Calculated properties

ilmenite sodium niobate, +1% equibiaxial strain in (0001)
functional: DFT (r2SCAN)
mean atomic volume: 13 Å3/atom
measured: unstrained NaNbO3 (R-3): volume = 12.83 Å³/atom (diffraction)

GaAlN2 (space group I-42d), -2.25% biaxial strain in the (001) plane
functional: DFT (r2SCAN)
lattice parameter a: 4.334 Å
unit cell dimension c: 9.080 Å
density: 4.856 g/cc
average distance from each atom to its closest neighbor: 1.891 Å
shortest N nearest-neighbour distance: 1.874 Å
longest N–neighbour distance in the first coordination sphere: 1.941 Å